DFT results

Task: estimate the DFT-PBEsol result for P substituting for Te (PTe) in scandium copper telluride (Sc4CuTe) in P2_1/m (25% P substitution).
Answer: density of states within about 0.4 eV of the Fermi energy 1.105 states/eV per atom

Task: estimate the DFT-PBEsol result for Fe substituting for Mo (FeMo) in molybdenum gallium carbide (Mo2Ga2C) in P6_3/mmc (1 out of 16).
Answer: ΔE_sub 0.59 eV

Task: estimate the DFT-PBEsol result for the Hf-Ag-Cu-In compound HfAgCuIn in F-43m.
Answer: formation energy per atom -0.11 eV per atom

Task: estimate the HSE06+D3(BJ) result for a neutral S vacancy (VS) (site 4 of 6) in Sn3TiS6Se2 in P3m1 (calculated in a cell of 36 atoms) (remark: doubtful).
Answer: calculated maximum gap around the Fermi energy 0.604 eV

Q: What does DFT-PBEsol give for the (11-20) face of tantalum niobium vanadium nitride (Ta2NbVN4) in P-6m2 (5.8 Å thick)?
A: The calculated energy gap is 0.00 eV.

Q: What does hybrid DFT (HSE06) give for a neutral O vacancy (VO) (next to 1 Fe and 1 Li) in lithium iron lead oxide (LiFePb2O6) in R3 (40-site supercell, all Δμ = 0 relative to the elemental phases) (remark: doubtful: it includes the strain energy of another functional's geometry)?
A: The defect formation enthalpy ΔH_f is 0.37 eV.

Q: What does PET-MAD-S 1.6 (machine-learned potential) give for ZnTi2N MAX phase(10-10) (7.8 Å thick)?
A: The specific surface energy is 2.45 J m-2.

Task: estimate the r2SCAN+rVV10+SOC result for Sb substituting for Se (SbSe) in nickel cobalt selenide (NiCo2Se4) in I4_1/amd (1 out of 16).
Answer: density of states within about 0.4 eV of the Fermi energy 0.550 states/eV per atom

Task: estimate the DFT (r2SCAN) result for the Ti-V-Mo compound Ti4VMo in Amm2.
Answer: density of states within about 0.4 eV of the Fermi energy 1.494 states/eV per atom

Measurements on TaCaNO2 (perovskite, Pnma) find an optical gap of 2.4 eV (powder, 298 K, diffuse reflectance onset).
Q: What does r2SCAN+rVV10 give for TaCaNO2 in I4/mcm?
A: The calculated maximum gap around the Fermi energy is 1.539 eV and the calculated energy of the lowest unoccupied state relative to the highest occupied state is 1.539 eV.

Task: estimate the DFT-PBEsol result for Sn substituting for Ga (SnGa) (site 2 of 3) in Ca-Pd-Au-Ga compound Ca2Pd3AuGa4 in C222 (1 out of 12) (remark: doubtful: the k-mesh, or the interpolation on it, may be too coarse).
Answer: a-axis lattice constant 5.938 Å, unit cell dimension b 5.931 Å and cell parameter along the c axis 10.79 Å

Task: estimate the DFT (r2SCAN) result for Sb substituting for Co in L10 CoPt in P4/mmm (1 in 16).
Answer: a-axis lattice constant 2.702 Å, cell parameter along the c axis 3.749 Å, mean dopant–neighbour distance over the 12 closest atoms 2.763 Å and change in average atomic volume 2.519 %

Q: What does DFT-PBEsol give for a neutral Mg vacancy (VMg) (next to 3 S and 1 Se) in Cd3Mg2SSe4 in Cm (calculated in a cell of 30 atoms) (remark: doubtful: the moment doesn't fit the electron count, so bands are partly filled on this k-mesh)?
A: The total spin magnetic moment of the cell is 1.555 Bohr magnetons and the maximum spin magnetic moment on a single atom is 0.196 Bohr magnetons.

Task: estimate the hybrid DFT (HSE06) result for the (101) face of Ru-Pt-Al compound Ru2PtAl3 in P4/mmm (5.7 Å thick).
Answer: calculated energy gap 0.00 eV

When Li (Im-3m) is measured, the band gap is 0 eV (bcc, a metal, no gap).
Q: What does hybrid DFT (HSE06) give for Li in Im-3m?
A: The calculated energy gap is 0.00 eV.

Experiment gives Sr3NBi (Pm-3m) a band gap of 0.89 eV (powder, diffuse reflectance).
Task: estimate the SCAN+rVV10 result for Sr3NBi in Pm-3m.
Answer: calculated maximum gap around the Fermi energy 0.437 eV and calculated energy of the lowest unoccupied state relative to the highest occupied state 0.437 eV